crystal; symmetry; system; functional; remark; result; measured
ordered Mg0.5Zn0.5O; P-4m2, tetragonal; +1.6% biaxial strain in the (100) plane, other dimensions held; PBEsol; -; "avg. NN distance rNN 1.990 Å; minimum first-shell distance around Zn 1.997 Å; longest Zn bond length in the first coordination shell 2.001 Å"; -
ZnO (zinc oxide); -; -1% biaxial strain in the (0001) plane; PBEsol; -; "polycrystalline longitudinal sound velocity 5.944 km s⁻¹; polycrystalline shear wave velocity 2.582 km s⁻¹; elastic-constant Debye temperature TD 382.8 K"; "unstrained ZnO (P63mc): longitudinal speed of sound 6.4 km/s (300 K); unstrained ZnO (wurtzite, P63mc): transverse speed of sound 2945 m/s, Debye temperature 416 K (calorimetric, low-temperature limit)"
TaTiC; P3m1; -; PET-OMat-S (machine-learned potential); -; atomic volume 13.6 Å³/atom; -
cassiterite (tin dioxide); -; -; PBEsol; -; "unit-cell parameter a 4.770 Å; cell length c 3.213 Å; density 6.846 g/cm³; avg. NN distance rNN 2.066 Å"; a = 4.737, c = 3.186 Å (rutile, low temperature), density 6.95 g/cm³ (cassiterite, single crystal)
rock-salt CaS; Fm-3m; at 1 GPa; PBEsol; -; bulk modulus 66 GPa; CaS (oldhamite, Fm-3m): bulk modulus 56.7 GPa (isothermal, high-pressure XRD)
ordered Mg0.5Cd0.5Te; P-4m2, tetragonal; -; PBEsol; -; calculated minimum direct band gap 1.448 eV; -
zinc-blende AlAs; F-43m; at 6 GPa; LDA; -; atomic volume 21.1 Å³/atom; AlAs (F-43m) at ambient pressure: volume 22.67 Å³/atom (diffraction)
Ba2RuTaO6; Fm-3m, cubic; -; MACE-MPA-0 (machine-learned potential); -; atomic volume 13.8 Å³/atom; -
antifluorite dicalcium germanide; -; -; PBEsol; -; "density 2.815 g/cm³; avg. NN distance rNN 3.082 Å; unit-cell parameter a 7.117 Å; ⟨d⟩ from the Ca site to its 4 NNs 3.082 Å"; -
ordered In0.5Al0.5P0.5Sb0.5; P3m1, trigonal; -; PBEsol; -; bulk modulus 56 GPa; -
NaCl-type yttrium monoselenide; -; -; PBEsol; -; "unit-cell parameter a 5.691 Å; density 6.050 g/cm³; avg. NN distance rNN 2.845 Å"; a = 5.711 Å
TiW3Al2C2; P3m1, trigonal; -; PBEsol; -; "density of states N(E) averaged over approximately EF ± 0.2 eV 0.416 states/eV per atom; G_Hill 118.5 GPa; E_VRH 295.6 GPa; elastic stiffness coefficient c11 319.8 GPa; elastic stiffness coefficient c12 73.56 GPa; elastic stiffness coefficient c13 163.9 GPa"; -
AlBNP; R3m, rhombohedral; -; PBEsol; -; "elastic stiffness coefficient c33 396.1 GPa; elastic stiffness coefficient c44 81.70 GPa; isotropic Poisson ratio (VRH) 0.223; polycrystalline longitudinal sound velocity 10.43 km s⁻¹; polycrystalline shear wave velocity 6.226 km s⁻¹; elastic-constant Debye temperature TD 910.4 K"; -
HfNi2Si2; I4/mmm, tetragonal; -; PET-OMAD-S (machine-learned potential); -; atomic volume 13.3 Å³/atom; -
AlN (aluminum nitride); -; -0.5% biaxial strain in the (10-10) plane; GLLB-SC; -; hole effective mass (harmonic mean over directions) 0.729 m₀; -
Ti2VCN2; I4mm, tetragonal; -; PET-OMAD-S (machine-learned potential); -; "elastic stiffness coefficient c44 139.1 GPa; isotropic Poisson ratio (VRH) 0.244; polycrystalline longitudinal sound velocity 9.349 km s⁻¹; polycrystalline shear wave velocity 5.436 km s⁻¹; elastic-constant Debye temperature TD 857.6 K"; -
cubic barium chloride; Fm-3m, cubic; -; PBEsol; -; atomic volume 31.7 Å³/atom; volume 32.95 Å³/atom (diffraction)
TaWMoP3; P-6, hexagonal; -; PBE; -; atomic volume 15.0 Å³/atom; -
rock-salt CaSe; Fm-3m; at 2 GPa; PET-OMAD-S (machine-learned potential); -; "G_Hill 35.47 GPa; E_VRH 88.57 GPa; elastic stiffness coefficient c11 136.0 GPa; elastic stiffness coefficient c12 20.06 GPa; elastic stiffness coefficient c44 25.24 GPa; isotropic Poisson ratio (VRH) 0.248"; -
BeH2; P42/mnm; -; r2SCAN; -; atomic volume 5.7 Å³/atom; BeH2 (Ibam): volume 8.09 Å³/atom (diffraction)
Cu3Au-type HfIr3; -; -; PET-OMAD-S (machine-learned potential); -; "G_Hill 151.5 GPa; E_VRH 383.5 GPa; elastic stiffness coefficient c11 412.7 GPa; elastic stiffness coefficient c12 203.2 GPa; elastic stiffness coefficient c44 193.9 GPa; isotropic Poisson ratio (VRH) 0.266"; -
TiGe; P63/mmc, hexagonal; -; optB88-vdW; doubtful; avg. Fermi velocity vF 2.631 10⁵ m/s; -
Ti2ZrC3; I4/mmm; -; PET-MAD-S 1.6 (machine-learned potential); -; atomic volume 11.3 Å³/atom; -
TaW; P4/mmm, tetragonal; 3 + 3 superlattice; PBEsol; -; atomic volume 16.5 Å³/atom; -